Formula	Space group	Case	Theory	Remark	Atomic volume [Å³ per atom]	measured
CS2	Pnma, No. 62	-	vdW-DF3-opt2	-	24.7	-
SrNiCoSn2	P4/nmm, No. 129	-1% (001) biaxial strain	PBEsol	-	20.0	-
Pb2Zn2SSe3	R3m, No. 160	-	HSE06	-	29.0	-
U2Co3Si	P63/mmc, No. 194	+3.6% (0001) biaxial strain	r2SCAN	doubtful	14.8	-
TaRuNiPt	Pmmm, No. 47	-	SevenNet-0 (machine-learned potential)	-	14.5	-
Rh5Ni	Cmmm	-	SevenNet-0 (machine-learned potential)	-	13.8	-
As2Ge3S3Te3	R3m, No. 160	-	rVV10	-	25.5	-
C14H16Cl2N2O6	P-1, No. 2	-	r²SCAN+D4	-	9.5	volume = 9.91 Å³/atom (180 K, diffraction)
Ba4MgAgSn4	Cm, No. 8	-	r2SCAN	-	34.9	-
Ge4Se3Te	Pm, No. 6	uniaxially strained by +1.6% along [010]	optPBE-vdW	-	26.7	-
Ti3PtSi4	Pm, No. 6	uniaxially strained by +1.5% along [001]	PBEsol	-	14.5	-
La3Cd4	Immm	-	MACE-MPA-0 (machine-learned potential)	-	29.2	-